Within MACE-MPA-0 (machine-learned potential), Sr4Bi2S [I4/mmm] is found to have a formation energy per atom of -1.18 eV per atom. Within DFT (PBEsol), La2Rh2PdGa3 [Amm2] is found to have a volume per atom of 20.1 Å^3/atom. Within GAM, K5PdAgO2 [P4/mmm] (under uniaxial strain of +2% in the [001] direction, other dimensions fixed) is found to have a calculated band-gap energy of 0.21 eV. Within EV93, LiLa2RuO6 [P21/c] is found to have a net magnetic moment μ of 0.30 μB per atom. Within DFT (r2SCAN), Mo2Ga2C [P6_3/mmc] (under uniaxial strain of +1.6% in the [0001] direction, other dimensions fixed) is found to have a calculated band-gap energy of 0.00 eV. Experiment gives unstrained Mo2Ga2C (P63/mmc) a band gap of 0 eV (metallic, no gap). UCo4Sn [F-43m] was studied in DFT (r2SCAN), where its lowest Γ-point phonon frequency excluding acoustic modes (imaginary reported as negative) equals -65.41 1/cm. In5AlN6 [P3m1] was studied in hybrid DFT (HSE06), where its calculated smallest direct gap equals 0.867 eV. Within r²SCAN-L, D019 Ti3In [P63/mmc] (-1% uniaxial strain along [1-100]) is found to have a density of states within about 0.2 eV of the Fermi energy of 0.943 states/eV per atom. Co6Al5Ga3 [Pm] (Pm configuration, 58% heteroatomic pairs) was studied in PET-OMat-S (machine-learned potential), where its E_rel (reference: Pm ordering, 75% unlike pairs) equals 2.014 meV/atom. Within revTPSS, Rh4CuAl3 [Pmmm] (at p = 4.5 GPa) is found to have a density of states within about 0.2 eV of the Fermi energy of 0.413 states/eV per atom. Within DFT (LDA), InGa2Te4 [Pm] is found to have a density of states within about 0.4 eV of the Fermi energy of 0.201 states/eV per atom. HfAlGe [Cmcm] ((001) biaxial strain, ε = +0.75%) was studied in DFT (LDA), where its density of states within about 0.2 eV of the Fermi energy equals 0.421 states/eV per atom, its strain energy per atom equals 0.836 meV/atom and its ⟨σ∥⟩ (tension positive) equals 1.165 GPa. YLiGa [C2/m] was studied in DFT (PBEsol), where its elastic Debye temperature θD equals 279.7 K. Within DFT (r2SCAN), CrCdO6I [P-31c] (ferromagnetic configuration) is found to have a net magnetic moment μ of 0.33 μB per atom. Within DFT (r2SCAN), La6As2SbBi3 [C2/m] (-2% biaxial strain in the (010) plane) is found to have a density of states within about 0.4 eV of the Fermi energy of 0.142 states/eV per atom, a strain energy per atom of 9.854 meV/atom and a ⟨σ∥⟩ (tension positive) of -2.371 GPa. Within DFT (PBEsol), MnFeGe [P6_3/mmc] (at p = 3 GPa) is found to have an a-axis length of 4.027 Å, a c of 4.924 Å, a mass density of 8.809 g/cc, an average nearest-neighbour interatomic distance of 2.371 Å, a d_min(Fe–first shell) of 2.325 Å and a distance from iron to the furthest atom in its first coordination sphere of 2.631 Å. Experiment gives MnFeGe (Ni2In type, P63/mmc) at ambient pressure a = 4.104, c = 5.224 Å. Within DFT (PBEsol), SrCuTeO6 [P-31m] is found to have a density of states within about 0.4 eV of the Fermi energy of 0.397 states/eV per atom, an electron spin polarization in an energy window around EF of 20.11 %, a highest spin magnetic moment among all atomic sites of 0.143 μ_B and an energy difference ΔE with respect to the P312 ordered configuration of 231.7 meV/atom. WNi2Si3 [R3m] was studied in PET-OMat-S (machine-learned potential), where its lowest Γ-point phonon frequency excluding acoustic modes (imaginary reported as negative) equals 100.3 1/cm. Within vdW-DF-cx, CsKTeSe [P3m1] is found to have a volume per atom of 42.9 Å^3/atom. Within DFT (r2SCAN), ZrTiPd2 [P4/mmm] ((001) biaxial strain, ε = -0.5%) is found to have a strain perpendicular to the (001) plane of 0.530 %. Rb2CsNbO4 [I-42m] (+4.5% [001]/[100] shear strain) was studied in TASK, where its calculated smallest direct gap equals 6.438 eV. Na3PuO4 [Fmmm] (+3.6% biaxial strain in the (001) plane) was studied in PBEsol+U+D4, where its highest spin magnetic moment among all atomic sites equals 2.751 μ_B. Within hybrid DFT (HSE06), ZrPd3Ge2Si2 [Pm] is found to have a density of states within about 0.2 eV of the Fermi energy of 0.228 states/eV per atom. Within DFT (r2SCAN), Ir2Te [P6_3/mmc] is found to have a bulk elastic modulus of 199 GPa. Within hybrid DFT (HSE06), Zn2WO4 [C2/c] is found to have a formation energy per atom of -1.62 eV per atom. Pt4Si [P4/nmm] was studied in DFT (PBEsol), where its density of states within about 0.2 eV of the Fermi energy equals 0.595 states/eV per atom. Within rev-vdW-DF2, Nb3Ru6Ti2Al [Immm] (remark: doubtful: the average over energy may be far from the value at the Fermi level itself, and can even change the other way) is found to have a density of states within about 0.4 eV of the Fermi energy of 0.854 states/eV per atom. Within HSEsol, Ru4SiGe [Pmc2_1] is found to have a calculated band-gap energy of 0.00 eV. Within DFT (r2SCAN), diniobium carbide [P-3m1] ((10-10) biaxial strain, ε = +1.5%) is found to have a volume per atom of 14.4 Å^3/atom. V9Se8 [P1] was studied in hybrid DFT (HSE06), where its formation energy per atom equals -0.80 eV per atom. Within HSE06+D3, C10H10Cl2CdN6O2 [P-1] is found to have a calculated band-gap energy of 3.90 eV. Within HSE06+D3, Zr3TiS8 [R-3m] (at p = 4 GPa) is found to have a volume per atom of 20.4 Å^3/atom.